Simulation summary

MnPd2Pb (Fm-3m) was studied in optB86b-vdW, where its lowest optical-branch frequency at the BZ center (negative for an imaginary mode) equals 94.42 cm⁻¹. Within CHGNet 0.3.0 (machine-learned potential), NiCu₂ (P3̄m1, trigonal) is found to have a lowest optical-branch frequency at the BZ center (negative for an imaginary mode) of 81.13 cm⁻¹. Ba2AlNbO6 (Fm-3m) (at 3 GPa) was studied in HISS+SOC, where its computed minimum direct energy gap equals 5.217 eV. Within SCAN+rVV10, Zr₆PdIn (Pm3̄, cubic) is found to have a formation enthalpy of -0.37 eV atom⁻¹. Within HSE06, MgCoGa (I4mm, tetragonal) (on the lattice of MgRuGa) (remark: doubtful) is found to have a lowest optical-branch frequency at the BZ center (negative for an imaginary mode) of 182.9 cm⁻¹. Within HSE06+BSE, anatase titanium(IV) oxide (I4₁/amd, tetragonal) (+1.5% uniaxial strain along [110]) is found to have a ground-state direct-exciton binding energy of 0.361 eV, a lowest bright exciton energy of 3.551 eV and a n at 589 nm including e–h interaction of 2.584. Experimentally, TiO2 (I41/amd) has an exciton binding of 0.18 eV (for the direct exciton, relative to the direct gap, at 20 K, by photoemission and ellipsometry, on an n-doped single crystal). Experimentally, unstrained TiO2 (anatase, I41/amd) has a refractive index of 2.52 (powder, pigment). ZrTaW₈ (P1̄, triclinic) was studied in HSE06, where its formation enthalpy equals 0.03 eV atom⁻¹. Within r2SCAN, Mg₂Zn₃O₅ (Imm2, orthorhombic) is found to have a static dielectric constant ε0 of 7.4.